SnSi3O8 (Cmmm), on the lattice of GeSi3O8; HSE06@PBE; calculated VBM–CBM gap 6.17 eV
calcite-type ScBO3; HSEsol; calculated VBM–CBM gap 6.32 eV
Sn2ZnO3, sheet; r²SCAN (remark: doubtful: it relaxed to a cell whose proportions differ from the given one's by over 8%); calculated VBM–CBM gap 2.66 eV
InGa5P6 (No. 8); LDA; calculated VBM–CBM gap 0.91 eV
NaPF4 (No. 166); PBE; calculated VBM–CBM gap 3.14 eV
cubic KTaO3, +0.8% biaxial strain in the (001) plane; PBE0@PBE; calculated VBM–CBM gap 4.53 eV; vs lab value: unstrained KTaO3 (perovskite, Pm-3m): band gap = 3.6 eV
Mg3Se2Te (No. 186); r²SCAN; calculated VBM–CBM gap 2.36 eV
Zn4GeSi3Sb8 (No. 81); HSE06@PBE; calculated VBM–CBM gap 0.75 eV
LiInO2 (I41/amd), +2.4% biaxial strain in the (001) plane, other dimensions held; AM05; calculated VBM–CBM gap 1.70 eV; vs lab value: LiInO2 (I41/amd): optical gap = 4.0 eV (from a Tauc plot, at an unstated temperature, by diffuse reflectance, on a powder)
SnS, sheet, on the lattice of SnSe; HSE06@PBE; calculated VBM–CBM gap 1.87 eV
Ca2FeMoO6 double perovskite, +1.5% biaxial strain in the (010) plane; SCAN (remark: doubtful); calculated VBM–CBM gap 0.78 eV
ordered Al0.25Ga0.75P (No. 215), +3% biaxial strain in the (001) plane; HSE06@PBE; calculated VBM–CBM gap 1.80 eV
tetragonal ZrO2, -4.5% biaxial strain in the (100) plane, other dimensions held; mBJ; calculated VBM–CBM gap 5.03 eV; vs lab value: unstrained ZrO2 (tetragonal, P42/nmc): band gap = 5.8 eV
alpha-BeI2; HSE06@PBE; calculated VBM–CBM gap 4.71 eV
GaAlO3 (No. 8), -1.6% biaxial strain in the (100) plane; PBE0@PBE; calculated VBM–CBM gap 5.95 eV; vs lab value: GaAlO3 (alloy, R-3c): band gap = 6.45 eV (film, XPS energy-loss onset)
ordered GaTe0.5S0.5 (No. 187); r²SCAN+rVV10; calculated VBM–CBM gap 0.29 eV
Zn2HfSnO6 (No. 146), -1% uniaxial strain along [0001]; HSE06@PBE; calculated VBM–CBM gap 4.30 eV
ordered In0.25Ga0.75N (No. 186), +2.25% shear strain between [1-100] and [0001]; PBE+D3(BJ); calculated VBM–CBM gap 1.21 eV; vs lab value: In0.25Ga0.75N (alloy, P63mc): band gap = 2.55 eV (film, 105 nm, 295 K, optical transmission)
KBiCl4, sheet; HSEsol; calculated VBM–CBM gap 3.58 eV
NaHF2 (R-3m); RPBE; calculated VBM–CBM gap 6.82 eV
ordered GaSe0.625S0.375 (No. 156), +0.5% biaxial strain in the (0001) plane; LDA; calculated VBM–CBM gap 0.83 eV
Bi2S2ICl (Pmn21); PBE+D3(BJ); calculated VBM–CBM gap 1.74 eV
NiAs-type BaO (No. 194); GW (G₀W₀@PBE); calculated VBM–CBM gap 3.59 eV; vs lab value: BaO (rocksalt, Fm-3m): band gap = 4.0 eV
LiNbO3 (Cmcm); PBE0@PBE; calculated VBM–CBM gap 6.03 eV; vs lab value: LiNbO3 (trigonal, R3c): band gap = 4.0 eV
Ni4AuCuSn2 (No. 38), +1% uniaxial strain along [100]; PBE; calculated VBM–CBM gap 0.00 eV
SnSe, sheet, +4.5% biaxial strain in its plane; WC (remark: doubtful: the k-points may have missed a band edge, or a crossing of bands); calculated VBM–CBM gap 1.12 eV
SnGeO4 (I41md), -1.5% biaxial strain in the (001) plane; PBE0; calculated VBM–CBM gap 3.73 eV
ordered CdS0.75Se0.25 (No. 25); revPBE; calculated VBM–CBM gap 0.92 eV
ordered WS0.75Se1.25 (No. 156), -3% biaxial strain in the (0001) plane; HSE06@PBE; calculated VBM–CBM gap 1.21 eV
wurtzite ZnS (No. 186), -1% biaxial strain in the (0001) plane; SCAN; calculated VBM–CBM gap 2.78 eV; vs lab value: unstrained ZnS (2H, P63mc): band gap = 3.91 eV (2 K, gap at Gamma)
CoGa2O4 (No. 227); HSE06 (remark: not the ground state); calculated VBM–CBM gap 3.32 eV; vs lab value: band gap = 3.55 eV (spinel)
Ni7Ge2Si2 (No. 156); LDA; calculated VBM–CBM gap 0.00 eV